Simulation summary

| Compound | Space group | Case | Theory | Remark | Result | experiment |
|---|---|---|---|---|---|---|
| Mg2CdZn2Te5 | Imm2 | under biaxial strain of -1.5% in the (010) plane | r²SCAN | - | largest Te–ligand distance in the first coordination shell 2.809 angstrom; ε⊥ (normal to the (010) plane) 1.270 % | - |
| In3AlAs3P | R3m | - | PBEsol | - | E_f -0.25 eV atom⁻¹ | - |
| MnFeCoNi | Pmm2 | +1.6% uniaxial deformation along [100] | PBEsol | - | volume per atom 10.7 Å^3/atom | - |
| α-GaAsO4 | P3121 | +3% biaxial strain in the (11-20) plane | PBE | doubtful | hole eff. mass (directional harmonic avg.) 3.402 m0 | - |
| Pb2TiSiO6 | P4/mmm | - | PBEsol | - | E_f -2.19 eV atom⁻¹ | - |
| PbSnTe2 | R-3m | - | PET-OMat-S (machine-learned potential) | - | volume per atom 34.2 Å^3/atom | - |
| Hf4AuCuAl6 | C2/m | - | MACE-MPA-0 (machine-learned potential) | without LO-TO splitting | highest optical phonon frequency at Γ 421 1/cm | - |
| hafnium titanate | I-4m2 | under biaxial strain of +2.4% in the (001) plane | PBEsol | - | calculated band gap 2.06 eV | HfTiO4 (orthorhombic, Pbcn): optical gap = 3.42 eV (nanostructure, nanocrystalline sputtered film, allowed indirect transition, optical transmission) |
| IGZO | R3m | +2% (0001) biaxial strain, out-of-plane dimension fixed | PBE | - | average nearest-neighbor distance 2.036 angstrom; shortest center-to-vertex distance in the In coordination polyhedron 2.247 angstrom; largest In–ligand distance in the first coordination shell 2.253 angstrom | - |
| ZrVSiGe | Pmm2 | - | PBE | - | mean density of states in a window of roughly ±0.2 eV centred on EF 0.545 states/eV per atom | - |
| Si5Ge3 | P-43m | under biaxial strain of -1.2% in the (111) plane | PBE0@PBE | - | calculated smallest valence-to-conduction band gap at the same k-point 1.557 eV | - |
| lithium formate monohydrate (LiCH3O3) | - | under biaxial strain of -1% in the (001) plane | PBE+D3(BJ) | doubtful | b-axis length 6.333 angstrom | LiCH3O3 (Pna21): a = 9.989, b = 6.504, c = 4.856 Å (X-ray diffraction, on the paper's own axes) |
| trinickel silicide | Pm-3m | under biaxial strain of +3.6% in the (111) plane | PBE | - | lowest q = 0 optical phonon frequency ν_opt (minus sign if imaginary) 146.7 1/cm | - |
| Al4Se3S | P3m1 | - | PET-OMat-S+D3(BJ) (machine-learned potential) | without LO-TO splitting | highest optical phonon frequency at Γ 461 1/cm | - |
| In3GaP4 | P-4m2 | +1.6% biaxial strain in the (001) plane | PBE | - | volume per atom 25.4 Å^3/atom | - |
| Al2SeS | R3m | - | PBE | - | effective mass of electrons 0.49 m0 | - |
| Bi2IrAlO6 | P4/mmm | - | r²SCAN | - | volume per atom 11.6 Å^3/atom | - |
| Sb4S3Te3 | R3m | - | r²SCAN | - | calculated smallest valence-to-conduction band gap at the same k-point 0.266 eV | - |
| zinc selenide | P63mc | - | PET-MAD-S 1.6 (machine-learned potential) | - | volume per atom 22.7 Å^3/atom | ZnSe (F-43m): volume = 22.76 Å³/atom (diffraction) |
| BaNi2PbSi | I4mm | - | PBE | - | mean density of states in a window of roughly ±0.2 eV centred on EF 0.660 states/eV per atom | - |
| GeSnO2 | P4mm | - | vdW-DF2 | - | hole eff. mass (directional harmonic avg.) 1.788 m0 | - |
| HfCd2 | P63/mmc | - | PBEsol | - | a-axis length 5.594 angstrom; cell length c 8.921 angstrom; ρ 11.08 g/cc; average nearest-neighbor distance 2.887 angstrom; shortest center-to-vertex distance in the Cd coordination polyhedron 2.699 angstrom; largest Cd–ligand distance in the first coordination shell 3.244 angstrom | - |
| Pb2BiAsO6 | P4/mmm | - | MACE-MPA-0 (machine-learned potential) | - | volume per atom 15.1 Å^3/atom | - |
| ScGaN2 | R-3m | - | PW91 | - | calculated smallest valence-to-conduction band gap at the same k-point 2.614 eV | - |